DFT results

| Formula | Space group | System | Theory | Remark | Result | observed |
|---|---|---|---|---|---|---|
| WIn2B2 | Imm2 | +3.38% shear strain between [100] and [010] | PBE | - | density of states within about 0.2 eV of the Fermi level 0.333 states/eV per atom | - |
| ScAlAs2 | R-3m | - | rSCAN | - | density of states within about 0.2 eV of the Fermi level 0.118 states/eV per atom | - |
| CaTiAsBr | Pmm2 | - | r²SCAN | doubtful: the run may have ended in a false, metastable or unconverged electronic or spin state | density of states within about 0.2 eV of the Fermi level 0.773 states/eV per atom; mean Fermi velocity 2.995 10⁵ m/s; spin polarisation near the Fermi level 13.59 %; largest spin moment on one atom 0.331 μB | - |
| NbZrCN | R3m | - | LAK | - | density of states within about 0.2 eV of the Fermi level 0.322 states/eV per atom; mean Fermi velocity 6.724 10⁵ m/s | - |
| L21 MnNi2Al | - | - | LDA | - | density of states within about 0.2 eV of the Fermi level 0.687 states/eV per atom; mean Fermi velocity 4.089 10⁵ m/s; spin polarisation near the Fermi level -32.42 %; largest spin moment on one atom 3.075 μB | - |
| NbMoRu6 | P4/mmm | +1% biaxial strain in the (001) plane | PBE | - | density of states within about 0.2 eV of the Fermi level 1.090 states/eV per atom; energy relative to the unstrained cell 3.396 meV/atom; mean in-plane stress, positive in tension 3.858 GPa | - |
| Ni | Fm-3m | - | PBE | - | density of states within about 0.2 eV of the Fermi level 1.694 states/eV per atom; mean Fermi velocity 2.759 10⁵ m/s; spin polarisation near the Fermi level -79.48 %; shear modulus (Hill average) 93.30 GPa; Young's modulus (Hill average) 241.8 GPa; elastic constant C11 274.4 GPa | shear modulus 76 GPa (electroformed), Young's modulus 210 GPa (298 K), C11 261 GPa |
| BaSrCu2O4 | Amm2 | - | PBEsol | - | density of states within about 0.2 eV of the Fermi level 0.181 states/eV per atom | - |
| MnFeGe4 | I422 | -2% biaxial strain in the (100) plane | PW91 | - | density of states within about 0.2 eV of the Fermi level 0.507 states/eV per atom | - |
| MnFeNi4Pd2 | P-4m2 | - | PBE | - | density of states within about 0.2 eV of the Fermi level 0.700 states/eV per atom; spin polarisation near the Fermi level -44.26 %; largest spin moment on one atom 3.504 μB | - |
| alpha-Ta | - | - | r²SCAN | - | density of states within about 0.2 eV of the Fermi level 1.252 states/eV per atom; mean Fermi velocity 6.194 10⁵ m/s; shear modulus (Hill average) 66.66 GPa; Young's modulus (Hill average) 180.3 GPa; elastic constant C11 274.2 GPa; elastic constant C12 167.9 GPa | shear modulus 69.2 GPa (bcc, polycrystal, 298 K), Young's modulus 186 GPa (bulk), C11 260.9 GPa (single crystal, 300 K), C12 157 GPa (bcc) |
| β-SrSi2 | I41/amd | +3% biaxial strain in the (110) plane, other dimensions held | RPBE | - | density of states within about 0.2 eV of the Fermi level 0.355 states/eV per atom; energy relative to the unstrained cell 16.35 meV/atom; mean in-plane stress, positive in tension 3.331 GPa | - |
| LaMnCo | Imma | +1.5% biaxial strain in the (001) plane | LDA (VWN) | - | density of states within about 0.2 eV of the Fermi level 0.925 states/eV per atom; spin polarisation near the Fermi level -10.03 %; largest spin moment on one atom 2.700 μB | - |
| Fe2PtPd | Pmmm | - | RPBE | - | density of states within about 0.2 eV of the Fermi level 0.722 states/eV per atom; mean Fermi velocity 4.134 10⁵ m/s; spin polarisation near the Fermi level -56.25 %; largest spin moment on one atom 3.053 μB | - |
| MnCoB2 | I-4m2 | - | PBEsol | - | density of states within about 0.2 eV of the Fermi level 0.622 states/eV per atom; spin polarisation near the Fermi level 35.66 %; largest spin moment on one atom 1.416 μB | - |
| W3Mo | R-3m | - | r²SCAN | - | density of states within about 0.2 eV of the Fermi level 0.434 states/eV per atom; mean Fermi velocity 8.105 10⁵ m/s | - |
| CuSnO2 | P4mm | on the lattice of CdSnO2 | PBE+D3(BJ) | - | density of states within about 0.2 eV of the Fermi level 0.557 states/eV per atom; mean Fermi velocity 2.596 10⁵ m/s | - |
| face-centered cubic Pt | - | - | PBEsol | - | density of states within about 0.2 eV of the Fermi level 1.804 states/eV per atom; mean Fermi velocity 4.358 10⁵ m/s; Drude plasma energy (mean over directions) 8.810 eV; resistivity times mean free path, ρλ (mean over directions) 3.455 10⁻¹⁶ Ω m² | plasma energy 5.1 eV |
| CuMnO2 | C2/m | +3.6% shear strain between [001] and [010] | PBE | not the ground state | density of states within about 0.2 eV of the Fermi level 0.076 states/eV per atom; spin polarisation near the Fermi level 99.49 %; largest spin moment on one atom 3.724 μB; energy relative to the unstrained cell 1.025 meV/atom; shear stress 0.765 GPa | CuMnO2 (C2/m): ordered moment 3.03 μB (for Mn, roughly, at 4 K, by neutron diffraction, on a powder) |
| CaPd2As2 | I4/mmm | +1% biaxial strain in the (001) plane | LDA | - | density of states within about 0.2 eV of the Fermi level 0.365 states/eV per atom | - |
| TiBiFe2O6 | R3 | - | r²SCAN | - | density of states within about 0.2 eV of the Fermi level 0.700 states/eV per atom; largest spin moment on one atom 3.787 μB | - |
| SnGe9 | Imm2 | - | SCAN | - | density of states within about 0.2 eV of the Fermi level 0.019 states/eV per atom | - |
| HfCo2NiSi4 | Pm | - | r²SCAN | - | density of states within about 0.2 eV of the Fermi level 0.526 states/eV per atom | - |
| ZrCuSi2 | P4/nmm | -1% biaxial strain in the (001) plane | PBEsol | - | density of states within about 0.2 eV of the Fermi level 0.381 states/eV per atom; energy relative to the unstrained cell 2.390 meV/atom; mean in-plane stress, positive in tension -2.641 GPa | - |